Simulation summary

CaRh2O4 (space group Fd-3m), +4.5% uniaxial strain along [111], other dimensions held / DFT (PBE) / uniaxial stress (+ tensile, − compressive) 9.777 GPa
Pb2ZrNbO6 (space group R3m) / SevenNet-l3i5 (machine-learned potential) (remark: without LO-TO splitting) / highest-frequency Γ mode without LO–TO splitting 699 cm^-1
WSn2S6, sheet / MACE-MPA-0 (machine-learned potential) / ΔH_f -0.23 eV/atom
hcp Ru (space group P63/mmc) / DFT (PBEsol) / incompressibility 351 GPa [measured: bulk modulus = 320.8 GPa (298 K, isothermal)]
tetragonal CoNi₃ (space group P4/mmm, No. 123) / DFT (PBEsol) / density of states within about 0.2 eV of the Fermi energy 1.550 states/eV per atom / average Fermi velocity 1.858 10⁵ m/s / spin polarization around the Fermi energy -78.34 % / maximum atom-resolved spin moment 1.760 Bohr magnetons [measured: CoNi3 (Fm-3m): ordered moment = 1.9 μB (for Co, neutron diffraction)]
CaZn3O4 (space group Amm2) / rSCAN / calculated smallest valence-to-conduction band gap at the same k-point 1.664 eV
trigonal PbSi₄C₃Ge₂ (space group P3m1, No. 156) / DFT-LDA (remark: doubtful: it includes the strain energy of another functional's geometry) / ΔH_f 0.13 eV/atom
monoclinic Li₂FeCoO₄ (space group C2/m, No. 12) / r2SCAN meta-GGA (remark: doubtful: it includes the strain energy of another functional's geometry) / ΔH_f -1.80 eV/atom
cubic GaAs, -0.8% uniaxial deformation along [110] / GFN1-xTB (tight binding) / mean atomic volume 24.0 Å³ per atom [measured: unstrained GaAs (F-43m): volume = 22.59 Å³/atom (diffraction)]
orthorhombic AuO₂ (space group Fmmm, No. 69) / DFT-LDA (remark: doubtful: it relaxed to a cell whose proportions differ from the given one's by over 8%) / mean atomic volume 13.8 Å³ per atom
rhombohedral In₃AlO₆ (space group R3, No. 146) / revPBE / calculated smallest valence-to-conduction band gap at the same k-point 1.747 eV
rhombohedral SrLa₂SnO₆ (space group R32, No. 155) / DFT (PBE) (remark: doubtful) / harmonic mean of the directional hole effective masses 3.082 m_e